{"formula": "tetragonal ordered AlP0.25As0.75", "sg": "P-4m2", "xc": "GFN1-xTB (tight binding)", "remark": "without LO-TO splitting", "highest optical phonon frequency at Γ [cm^-1]": 408}
{"formula": "rhombohedral CuNi2PdSc4", "sg": "R-3m", "case": "-0.5% biaxial strain parallel to (10-10)", "xc": "r²SCAN", "remark": "without LO-TO splitting", "highest optical phonon frequency at Γ [cm^-1]": 261}
{"formula": "tetragonal SnPb3Se4", "sg": "P4/mmm", "xc": "GFN1-xTB (tight binding)", "remark": "without LO-TO splitting", "highest optical phonon frequency at Γ [cm^-1]": 181}
{"formula": "rock-salt lanthanum monoselenide", "sg": "Fm-3m", "xc": "LDA", "remark": "without LO-TO splitting", "highest optical phonon frequency at Γ [cm^-1]": 193}
{"formula": "trigonal NbSTe", "sg": "P3m1", "case": "with the lattice vectors of VSTe", "xc": "r2SCAN+rVV10", "remark": "without LO-TO splitting", "highest optical phonon frequency at Γ [cm^-1]": 350}
{"formula": "IrIn6", "sg": "P4/mmm", "case": "+1.5% biaxial strain in the (110) plane", "xc": "PET-MAD-S 1.6 (machine-learned potential)", "remark": "without LO-TO splitting", "highest optical phonon frequency at Γ [cm^-1]": 165}
{"formula": "Heusler InNi2Zr", "sg": "Fm-3m", "xc": "LDA", "remark": "without LO-TO splitting", "highest optical phonon frequency at Γ [cm^-1]": 206}
{"formula": "tetragonal SnHgCuAgS4", "sg": "I-4", "case": "+0.5% biaxial strain parallel to (100)", "xc": "MACE-MPA-0 (machine-learned potential)", "remark": "without LO-TO splitting", "highest optical phonon frequency at Γ [cm^-1]": 302}
{"formula": "cubic GaCuRhIr", "sg": "F-43m", "xc": "r²SCAN", "remark": "without LO-TO splitting", "highest optical phonon frequency at Γ [cm^-1]": 230}
{"formula": "cubic manganese aluminum (MnAl)", "sg": "Pm-3m", "case": "+1.6% biaxial strain parallel to (110)", "xc": "MACE-MPA-0 (machine-learned potential)", "remark": "without LO-TO splitting", "highest optical phonon frequency at Γ [cm^-1]": 267}
{"formula": "cubic AlLa3S", "sg": "Pm-3m", "xc": "optB88-vdW", "remark": "without LO-TO splitting", "highest optical phonon frequency at Γ [cm^-1]": 358}
{"formula": "orthorhombic Al4NAs3", "sg": "Amm2", "case": "+3% biaxial strain parallel to (010), zero out-of-plane strain", "xc": "HSE06", "remark": "without LO-TO splitting", "highest optical phonon frequency at Γ [cm^-1]": 545}
{"formula": "tetragonal Ca2Cs2AsP", "sg": "P4mm", "xc": "r²SCAN", "remark": "without LO-TO splitting", "highest optical phonon frequency at Γ [cm^-1]": 235}
{"formula": "tetragonal In4AsPSb2", "sg": "I-4", "case": "+1% [001] uniaxial strain", "xc": "r²SCAN", "remark": "without LO-TO splitting", "highest optical phonon frequency at Γ [cm^-1]": 299}
{"formula": "6H-zinc sulphide", "case": "4.5 GPa", "observed": "ZnS (F-43m) at ambient pressure: highest zone-centre phonon 276.9 cm⁻¹ (inelastic neutron scattering at room temperature)", "xc": "r²SCAN", "remark": "without LO-TO splitting", "highest optical phonon frequency at Γ [cm^-1]": 364}
{"formula": "tetragonal In3Mg", "sg": "I4/mmm", "case": "with the lattice vectors of TiIn3", "xc": "r²SCAN", "remark": "without LO-TO splitting", "highest optical phonon frequency at Γ [cm^-1]": 230}
{"formula": "hexagonal ordered Cu3Al0.5Ga0.5", "sg": "P-6m2", "xc": "GGA-PBEsol", "remark": "without LO-TO splitting", "highest optical phonon frequency at Γ [cm^-1]": 304}
{"formula": "trigonal Ca2MgF6", "sg": "P-31m", "case": "+3% [0001] uniaxial strain", "xc": "GGA-PBEsol", "remark": "without LO-TO splitting", "highest optical phonon frequency at Γ [cm^-1]": 422}
{"formula": "BaSe", "sg": "P63/mmc", "observed": "BaSe (Fm-3m): highest zone-centre phonon 100 cm⁻¹ (infrared reflection TO mode)", "xc": "PET-OMAD-S (machine-learned potential)", "remark": "without LO-TO splitting", "highest optical phonon frequency at Γ [cm^-1]": 147}
{"formula": "orthorhombic HgP2", "sg": "Pna2_1", "case": "-0.75% [001] uniaxial strain", "xc": "GGA-PBEsol", "remark": "without LO-TO splitting", "highest optical phonon frequency at Γ [cm^-1]": 459}
{"formula": "trigonal VW3Si2C6", "sg": "P3m1", "case": "5 GPa", "xc": "r²SCAN", "remark": "without LO-TO splitting", "highest optical phonon frequency at Γ [cm^-1]": 796}
{"formula": "CdHg2SnTe4", "sg": "I-4", "xc": "MACE-MPA-0 (machine-learned potential)", "remark": "without LO-TO splitting", "highest optical phonon frequency at Γ [cm^-1]": 116}
{"formula": "rhombohedral hafnium disulphide (HfS2)", "sg": "R-3m", "case": "1 GPa", "observed": "HfS2 (P-3m1) at ambient pressure: highest zone-centre phonon 338 cm⁻¹ (Raman at room temperature)", "xc": "vdW-DF2", "remark": "without LO-TO splitting", "highest optical phonon frequency at Γ [cm^-1]": 319}
{"formula": "rhombohedral RuLaBa2O6", "sg": "R-3", "case": "+2% [0001] uniaxial strain", "xc": "PET-OMat-S+D3(BJ) (machine-learned potential)", "remark": "not the ground state; without LO-TO splitting", "highest optical phonon frequency at Γ [cm^-1]": 720}
{"formula": "tetragonal Ga3V", "sg": "I4/mmm", "xc": "GGA-PBEsol", "remark": "without LO-TO splitting", "highest optical phonon frequency at Γ [cm^-1]": 260}
{"formula": "rhombohedral BiNaSe2", "sg": "R-3m", "xc": "PET-OMat-S (machine-learned potential)", "remark": "without LO-TO splitting", "highest optical phonon frequency at Γ [cm^-1]": 160}
{"formula": "TiNiCo4", "sg": "F-43m", "xc": "MACE-MPA-0 (machine-learned potential)", "remark": "without LO-TO splitting", "highest optical phonon frequency at Γ [cm^-1]": 362}
{"formula": "tetragonal Cu2AgPSe4", "sg": "I-42m", "xc": "r²SCAN", "remark": "without LO-TO splitting", "highest optical phonon frequency at Γ [cm^-1]": 364}
{"formula": "hexagonal Ta2Hf", "sg": "P6/mmm", "xc": "vdW-DF3-opt2", "remark": "without LO-TO splitting", "highest optical phonon frequency at Γ [cm^-1]": 141}
{"formula": "tetragonal Bi3GaHf2", "sg": "P-4m2", "xc": "r²SCAN", "remark": "without LO-TO splitting", "highest optical phonon frequency at Γ [cm^-1]": 167}
{"formula": "rhombohedral ordered GaP0.6Sb0.4", "sg": "R3m", "case": "+3% biaxial strain parallel to (11-20), zero out-of-plane strain", "xc": "PET-OMat-S (machine-learned potential)", "remark": "without LO-TO splitting", "highest optical phonon frequency at Γ [cm^-1]": 322}
{"formula": "BaCu4As2", "sg": "Cmmm", "case": "at 20 GPa", "xc": "PET-OMAD-S (machine-learned potential)", "remark": "without LO-TO splitting", "highest optical phonon frequency at Γ [cm^-1]": 322}